Simulation summary

PBE0+D4 predicts that Ca<sub>5</sub>CdO<sub>6</sub> (space group Cm, monoclinic) (-0.75% [100] uniaxial strain) has a calculated band gap E<sub>g</sub> of 4.51 eV.
HSE06 predicts that GaN<sub>6</sub>Sc<sub>4</sub>Y (space group Cm, monoclinic) has a calculated band gap E<sub>g</sub> of 1.48 eV.
HSE03 predicts that Cl<sub>6</sub>Cs<sub>2</sub>LiLu (space group Fm-3m, cubic) (pressure: 1.5 GPa) has a calculated band gap E<sub>g</sub> of 6.40 eV.
As measured, ZrO2 (Fm-3m) has a band gap of 5.8 eV (cubic fluorite, indirect). HSE06 gives cubic ZrO2 (space group Fm-3m) a calculated band gap E<sub>g</sub> of 5.05 eV.
r²SCAN predicts that Ag<sub>2</sub>Cs<sub>2</sub>Se<sub>4</sub>Ti (space group P4<sub>2</sub>/mcm, tetragonal) has a calculated band gap E<sub>g</sub> of 1.47 eV.
In experiments on CSi (F-43m), the band gap is 2.36 eV (3C, 300 K). r²SCAN gives 3C-CSi (space group F-43m, cubic) a calculated band gap E<sub>g</sub> of 1.71 eV.
PBE+D3(BJ) gives ordered Sn<sub>1.5</sub>Si<sub>1.5</sub>P<sub>4</sub> (space group P-6, hexagonal) (pressure: 1.5 GPa) a calculated band gap E<sub>g</sub> of 0.00 eV.
Experiment gives unstrained Si (4H, P63/mmc) an optical gap of 1.2 eV (single crystal). LDA predicts that hexagonal diamond Si (space group P6<sub>3</sub>/mmc, hexagonal) ((10-10) in-plane biaxial strain of +1%, no out-of-plane cell relaxation) has a calculated band gap E<sub>g</sub> of 0.28 eV.
r²SCAN gives Co<sub>2</sub>NiSi<sub>3</sub>Ti<sub>3</sub> (space group Amm2, orthorhombic) a calculated band gap E<sub>g</sub> of 0.00 eV.
HSE06 gives GeO<sub>8</sub>SiZr<sub>2</sub> (space group Cm, monoclinic) a calculated band gap E<sub>g</sub> of 5.24 eV.
When SnO2 (P42/mnm) is measured, the band gap is 3.6 eV (n-type). PBEsol predicts that rutile SnO2 (space group P42/mnm) (+2.4% shear strain between [001] and [100]) has a calculated band gap E<sub>g</sub> of 0.87 eV.
HSE06@PBE gives a sheet of ZnAl2O4 a calculated band gap E<sub>g</sub> of 3.71 eV.
LDA gives Ga<sub>4</sub>N<sub>3</sub>P (space group P3m1, trigonal) a calculated band gap E<sub>g</sub> of 0.00 eV.
vdW-DF predicts that orthorhombic ordered In0.5Ga0.25Al0.25Sb (space group Fmm2) has a calculated band gap E<sub>g</sub> of 0.00 eV.
Measurements on CsBr (Pm-3m) find a band gap of 7.3 eV. HSE06@PBE gives rock-salt CsBr (space group Fm-3m) a calculated band gap E<sub>g</sub> of 5.57 eV.
r²SCAN gives Au<sub>2</sub>MgP (space group Cmcm, orthorhombic) a calculated band gap E<sub>g</sub> of 0.00 eV.
In experiments on unstrained Ni3Se4 (C2/m), the band gap is 0 eV (metallic, no gap). LDA predicts that monoclinic Ni<sub>3</sub>Se<sub>4</sub> ((010) in-plane biaxial strain of +4.5%, no out-of-plane cell relaxation) has a calculated band gap E<sub>g</sub> of 0.00 eV.
r²SCAN predicts that an atomically thin sheet of ordered PbS<sub>0.5</sub>Se<sub>0.5</sub> has a calculated band gap E<sub>g</sub> of 1.63 eV.
PBE0@PBE predicts that Cd2MgZnTe4 (space group P2221) has a calculated band gap E<sub>g</sub> of 2.74 eV.
PBE gives GeHg<sub>2</sub> (space group Fm-3m, cubic) a calculated band gap E<sub>g</sub> of 0.00 eV.
Experiment gives GaSb (P63mc) a band gap of 0.84 eV (nanostructure, monochromated valence EELS onset). TPSS gives wurtzite GaSb (space group P63mc) (+3.6% biaxial strain in the (0001) plane, other dimensions held) a calculated band gap E<sub>g</sub> of 0.00 eV.
In experiments on SSeZr (P-3m1), the band gap is 1.46 eV (single crystal, n-type, approximate). HSE06@PBE gives SSeZr (space group C2/m, monoclinic) (+1.5% [010] uniaxial strain) a calculated band gap E<sub>g</sub> of 1.23 eV.
PBE0@PBE predicts that cubic Cl<sub>3</sub>KPb has a calculated band gap E<sub>g</sub> of 3.46 eV.
rVV10 gives an atomically thin sheet of ordered W<sub>0.5</sub>Mo<sub>0.5</sub>O<sub>3</sub> (strained +3% along both in-plane axes) a calculated band gap E<sub>g</sub> of 1.93 eV.
PBE gives Mo3Cr3Si2 (space group R32) (+3% uniaxial strain along [0001]) a calculated band gap E<sub>g</sub> of 0.00 eV.
PBE gives CoFe<sub>2</sub>O<sub>4</sub> (space group F-43m, cubic) (remark: doubtful) a calculated band gap E<sub>g</sub> of 0.00 eV.
TPSS gives BCPt<sub>4</sub> (space group I4/mmm, tetragonal) a calculated band gap E<sub>g</sub> of 0.00 eV.
LDA predicts that ordered WS<sub>0.25</sub>Se<sub>1.75</sub> (space group P3m1, trigonal) ((0001) in-plane biaxial strain of +1.6%) has a calculated band gap E<sub>g</sub> of 0.56 eV.
PBEsol gives NdPd2Si2 (space group I4/mmm) (+0.8% biaxial strain in the (001) plane) a calculated band gap E<sub>g</sub> of 0.00 eV.
SCAN predicts that Bi<sub>2</sub>CaO<sub>6</sub>Sn (space group R-3, rhombohedral) ((0001) in-plane biaxial strain of +1.5%, no out-of-plane cell relaxation) has a calculated band gap E<sub>g</sub> of 3.14 eV.
PBEsol gives ordered RuGe<sub>0.25</sub>Si<sub>0.75</sub> (space group R3, rhombohedral) ((0001) in-plane biaxial strain of -1%) a calculated band gap E<sub>g</sub> of 0.16 eV.
HSE06 predicts that S<sub>5</sub>Ta<sub>2</sub> (space group Cmmm, orthorhombic) (pressure: 3 GPa) has a calculated band gap E<sub>g</sub> of 0.00 eV.